DFT results

With PBE+SOC, we obtain for fluorite-type LaH2 (space group Fm-3m) (+2% biaxial strain in the (001) plane) a DOS near E$_{F}$ (about ±0.2 eV) of 0.326 states/eV per atom and an average electron speed at the Fermi level of 4.976 10⁵ m/s.
Calculations on vanadium arsenide (space group P6$_{3}$/mmc, hexagonal) with GGA-PBE yield a DOS near E$_{F}$ (about ±0.2 eV) of 0.730 states/eV per atom and an average electron speed at the Fermi level of 2.064 10⁵ m/s.
With LAK, we obtain for ordered Ga$_{0.5}$Al$_{0.5}$As (space group R$\bar{3}$m, rhombohedral) a DOS near E$_{F}$ (about ±0.2 eV) of 0.489 states/eV per atom and an average electron speed at the Fermi level of 6.985 10⁵ m/s.
Calculations on RuRhNiAl$_{3}$ (space group P4mm, tetragonal) with GGA-PBEsol yield a DOS near E$_{F}$ (about ±0.2 eV) of 0.264 states/eV per atom, a Hill-averaged shear modulus G$_{H}$ of 112.3 GPa, a VRH-averaged elastic modulus E of 283.7 GPa, an elastic constant C$_{11}$ of 320.0 GPa, an elastic constant C$_{12}$ of 142.6 GPa and an elastic constant C$_{13}$ of 128.8 GPa.
With GGA-PBEsol, we obtain for AlCu (space group P6$_{3}$/mmc, hexagonal) a DOS near E$_{F}$ (about ±0.2 eV) of 0.398 states/eV per atom and an average electron speed at the Fermi level of 10.17 10⁵ m/s.
With GGA-PBE, we obtain for AgCu2Sn (space group P-6m2) a DOS near E$_{F}$ (about ±0.2 eV) of 0.424 states/eV per atom and an average electron speed at the Fermi level of 9.246 10⁵ m/s.
Calculations on Pt2Si (space group I4/mmm) (+1% biaxial strain in the (001) plane) with r²SCAN yield a DOS near E$_{F}$ (about ±0.2 eV) of 0.271 states/eV per atom, an average electron speed at the Fermi level of 9.804 10⁵ m/s, an isotropically averaged Drude plasma energy of 7.218 eV, a bare in-plane plasma frequency ω$_{p}$,ab of 6.116 eV, an unscreened plasma frequency along c of 9.026 eV and a bulk resistivity × MFP, directional mean of 10.84 10⁻¹⁶ Ω m².
Calculations on ZrSb (space group Fm$\bar{3}$m, cubic) with DFT-LDA yield a DOS near E$_{F}$ (about ±0.2 eV) of 0.624 states/eV per atom and an average electron speed at the Fermi level of 6.136 10⁵ m/s.
Calculations on rock salt zinc selenide with PBE+D3 (remark: doubtful) yield a DOS near E$_{F}$ (about ±0.2 eV) of 0.278 states/eV per atom.
With LDA (VWN), we obtain for BV$_{2}$ (space group P$\bar{3}$m1, trigonal) a DOS near E$_{F}$ (about ±0.2 eV) of 0.767 states/eV per atom and an average electron speed at the Fermi level of 3.091 10⁵ m/s.
Calculations on purple plague (AuAl$_{2}$) (space group Fm$\bar{3}$m, cubic) with r²SCAN yield a DOS near E$_{F}$ (about ±0.2 eV) of 0.293 states/eV per atom, an average electron speed at the Fermi level of 11.23 10⁵ m/s, an isotropically averaged Drude plasma energy of 7.712 eV and a bulk resistivity × MFP, directional mean of 10.22 10⁻¹⁶ Ω m².
With r²SCAN, we obtain for hcp Hf (space group P63/mmc) a DOS near E$_{F}$ (about ±0.2 eV) of 0.664 states/eV per atom, an average electron speed at the Fermi level of 4.612 10⁵ m/s, an isotropically averaged Drude plasma energy of 4.288 eV, a bare in-plane plasma frequency ω$_{p}$,ab of 4.220 eV, an unscreened plasma frequency along c of 4.421 eV and a bulk resistivity × MFP, directional mean of 14.07 10⁻¹⁶ Ω m².
Calculations on SrAlGe (space group P$\bar{6}$m2, hexagonal) with GGA-PBE yield a DOS near E$_{F}$ (about ±0.2 eV) of 0.425 states/eV per atom and an average electron speed at the Fermi level of 5.952 10⁵ m/s.
Calculations on PdCd (space group P4/mmm) with r²SCAN yield a DOS near E$_{F}$ (about ±0.2 eV) of 0.248 states/eV per atom and an average electron speed at the Fermi level of 10.65 10⁵ m/s.
Calculations on B1 zirconium nitride with GGA-PBEsol yield a DOS near E$_{F}$ (about ±0.2 eV) of 0.328 states/eV per atom, an average electron speed at the Fermi level of 10.30 10⁵ m/s, an isotropically averaged Drude plasma energy of 8.931 eV and a bulk resistivity × MFP, directional mean of 6.536 10⁻¹⁶ Ω m². Experiment gives ZrN (Fm-3m) a plasma energy of 8.07 eV (film, 295 K, Drude-Lorentz fit to published optical spectra).
Calculations on RhCuAl$_{2}$ (space group P3m1, trigonal) (on the lattice of AgCuAl2) with GGA-PBEsol (remark: doubtful) yield a DOS near E$_{F}$ (about ±0.2 eV) of 0.520 states/eV per atom.
With r2SCAN+SOC, we obtain for TiP-type ZrAs (space group P63/mmc) (at 8 GPa) a DOS near E$_{F}$ (about ±0.2 eV) of 0.289 states/eV per atom.
Calculations on TiWAlC (space group P$\bar{6}$m2, hexagonal) with GGA-PBEsol yield a DOS near E$_{F}$ (about ±0.2 eV) of 0.529 states/eV per atom, a Hill-averaged shear modulus G$_{H}$ of 127.2 GPa, a VRH-averaged elastic modulus E of 311.2 GPa, an elastic constant C$_{11}$ of 353.6 GPa, an elastic constant C$_{12}$ of 93.04 GPa and an elastic constant C$_{13}$ of 118.1 GPa.
Calculations on δ-TiH2 (space group Fm-3m) (at 4.5 GPa) with GGA-PBE yield a DOS near E$_{F}$ (about ±0.2 eV) of 0.567 states/eV per atom and an average electron speed at the Fermi level of 1.932 10⁵ m/s.
With GGA-PBE, we obtain for NiAg$_{2}$Al (space group F$\bar{4}$3m, cubic) a DOS near E$_{F}$ (about ±0.2 eV) of 0.409 states/eV per atom and an average electron speed at the Fermi level of 8.616 10⁵ m/s.
Calculations on TiRuCN (space group P3m1) with GGA-PBE yield a DOS near E$_{F}$ (about ±0.2 eV) of 0.359 states/eV per atom and an average electron speed at the Fermi level of 3.950 10⁵ m/s.
Calculations on α-scandium (at 4.5 GPa) with GGA-PBEsol yield a DOS near E$_{F}$ (about ±0.2 eV) of 1.822 states/eV per atom, an average electron speed at the Fermi level of 2.487 10⁵ m/s, an isotropically averaged Drude plasma energy of 4.236 eV, a bare in-plane plasma frequency ω$_{p}$,ab of 3.435 eV, an unscreened plasma frequency along c of 5.499 eV and a bulk resistivity × MFP, directional mean of 8.147 10⁻¹⁶ Ω m².
With r²SCAN, we obtain for Nb2CN (space group P3m1) a DOS near E$_{F}$ (about ±0.2 eV) of 0.656 states/eV per atom, an average electron speed at the Fermi level of 3.726 10⁵ m/s, an isotropically averaged Drude plasma energy of 4.722 eV, a bare in-plane plasma frequency ω$_{p}$,ab of 3.908 eV, an unscreened plasma frequency along c of 6.029 eV and a bulk resistivity × MFP, directional mean of 9.584 10⁻¹⁶ Ω m².
Calculations on Ru$_{5}$Rh (space group R32, rhombohedral) with GGA-PBEsol yield a DOS near E$_{F}$ (about ±0.2 eV) of 0.876 states/eV per atom, an isotropically averaged Drude plasma energy of 7.212 eV, a bare in-plane plasma frequency ω$_{p}$,ab of 6.758 eV, an unscreened plasma frequency along c of 8.043 eV, a bulk resistivity × MFP, directional mean of 5.678 10⁻¹⁶ Ω m² and an in-plane ρ$_{0}$ × λ (⊥ c) of 6.677 10⁻¹⁶ Ω m².